When Sn3Ge (P3m1) is calculated with DFT (PBE), the mean atomic volume is 33.1 Å3/atom.
When MgCdC12 (P6/mmm) (at 10 gigapascals) is calculated with PET-MAD-S 1.6 (machine-learned potential), the mean atomic volume is 10.3 Å3/atom.
We ran PET-OMAD-S+D3(BJ) (machine-learned potential) on TiF2Br2 (Cmmm) (-1% biaxial strain in the (010) plane) and found that its mean atomic volume is 22.8 Å3/atom.
When 2H-gallium monosulfide ((0001) in-plane biaxial strain of +3%) is calculated with r2SCAN+D3(BJ), the mean atomic volume is 22.5 Å3/atom. In experiments on unstrained GaS (P63/mmc), the volume is 21.57 Å³/atom (diffraction).
When vacancy-ordered double perovskite rubidium hexachlorostannate(IV) (uniaxial [110] strain of -3%) is calculated with DFT (r2SCAN), the mean atomic volume is 28.9 Å3/atom. Measurements on unstrained Rb2SnCl6 (Fm-3m) find a volume of 28.94 Å³/atom (diffraction).
When Ta2AsP (Imm2) (+2.25% uniaxial strain along [100]) is calculated with PET-MAD-S 1.6 (machine-learned potential), the mean atomic volume is 16.7 Å3/atom.
When NiPd3Ge4 (Pm) ((001) in-plane biaxial strain of +1.2%) is calculated with DFT (PBE), the mean atomic volume is 16.3 Å3/atom.
When cubic BaZrO3 (Pm-3m) is calculated with DFT (LDA), the mean atomic volume is 14.3 Å3/atom. Measurements on it find a volume of 14.73 Å³/atom (diffraction).
When HfZrN2 (P4/mmm) (+0.8% biaxial strain in the (001) plane) is calculated with DFT (PBEsol), the mean atomic volume is 11.7 Å3/atom.
When L10 AuCu (P4/mmm) is calculated with EAM (force field) (remark: doubtful: it relaxed to a cell whose proportions differ from the given one's by over 8%), the mean atomic volume is 14.4 Å3/atom. Measurements on it find a volume of 14.39 Å³/atom (diffraction).
When HfTiVN3 (P3m1) is calculated with DFT (PBEsol), the mean atomic volume is 9.7 Å3/atom.
We ran DFT (PBE) on Co3Ni2Si10 (C2/m) ((001) in-plane biaxial strain of +1.2%) and found that its mean atomic volume is 13.1 Å3/atom.
We ran r2SCAN+D3(BJ) on ScAlN2 (P4/mmm) ((100) in-plane biaxial strain of +0.8%) and found that its mean atomic volume is 10.0 Å3/atom.
We ran PET-OMat-S (machine-learned potential) on TaAg3 (Pm-3m) (uniaxial [111] strain of +3%) and found that its mean atomic volume is 18.4 Å3/atom.
When Zn2SeTe (P3m1) is calculated with LAK, the mean atomic volume is 26.9 Å3/atom.
We ran MACE-MPA-0 (machine-learned potential) on w-boron monoarsenide and found that its mean atomic volume is 14.1 Å3/atom. As measured, BAs (F-43m) has a volume of 13.63 Å³/atom (diffraction).